At the r2SCAN meta-GGA level, orthorhombic Nb<sub>6</sub>MgPd<sub>3</sub> [Amm2, no. 38] shows a volume of 17.1 Å³/atom.
At the DFT (PBEsol) level, tetragonal Co<sub>2</sub>AuCuN [P4/mmm, no. 123] (remark: not the ground state) shows a volume of 11.0 Å³/atom.
At the r2SCAN meta-GGA level, hexagonal SiO<sub>2</sub> [P6<sub>3</sub>22, no. 182] shows a volume of 15.8 Å³/atom. In experiments on SiO2 (P3121), the volume is 12.58 Å³/atom (diffraction).
At the PET-OMat-S (machine-learned potential) level, tetragonal BeHg<sub>4</sub>Te<sub>5</sub> [I-4, no. 82] (+2.4% (001) biaxial strain) shows a volume of 34.0 Å³/atom.
At the r2SCAN meta-GGA level, orthorhombic ScSiGe [Cmcm, no. 63] shows a volume of 17.6 Å³/atom.
According to r2SCAN meta-GGA, CaGeO3 wollastonite [P-1] (+1.6% biaxial strain in the (001) plane) has a volume of 14.9 Å³/atom. Experiment gives unstrained CaGeO3 (P-1) a volume of 14.31 Å³/atom (diffraction).
At the r2SCAN meta-GGA level, monoclinic Al<sub>5</sub>N<sub>3</sub>As<sub>2</sub> [C2, no. 5] shows a volume of 14.3 Å³/atom.
At the r2SCAN meta-GGA level, In3Ga4BN8 [P3m1] shows a volume of 12.3 Å³/atom.